DFT results

- Ca4 Mg1 O5 (#87): SevenNet-l3i5 (machine-learned potential) volume 13.3 Å³ per atom
- Co3 Si1 (#194), under biaxial strain of +3% in the (10-10) plane: DFT-LDA volume 10.2 Å³ per atom
- K3LuBr6 (R3): SevenNet-l3i5 (machine-learned potential) volume 39.0 Å³ per atom
- Ga2BN2P (Imm2): PET-MAD-S 1.6 (machine-learned potential) volume 11.6 Å³ per atom
- Nb1 Pd8 Pt2 Ta1 (#12): CHGNet 0.3.0 (machine-learned potential) volume 15.7 Å³ per atom
- Ag1 Al1 Mn1 Te3 (#1): r2SCAN meta-GGA volume 31.0 Å³ per atom
- Au2 Ca1 Ge2 (#139): HISS volume 20.3 Å³ per atom [observed: volume 20.08 Å³/atom (diffraction)]
- WAlB MAB phase: GGA-PBEsol volume 11.5 Å³ per atom
- Ag1 Li1 Nb1 O6 Ta1 (#146): HSE06 hybrid DFT volume 11.6 Å³ per atom
- Al1 As3 B3 Sb1 (#6): HSE06 hybrid DFT volume 16.8 Å³ per atom
- Be1 Hg1 S4 Zn2 (#121): r2SCAN+D3(BJ) volume 19.1 Å³ per atom
- Cl2 H1 K1 (#140): DFT-LDA volume 21.2 Å³ per atom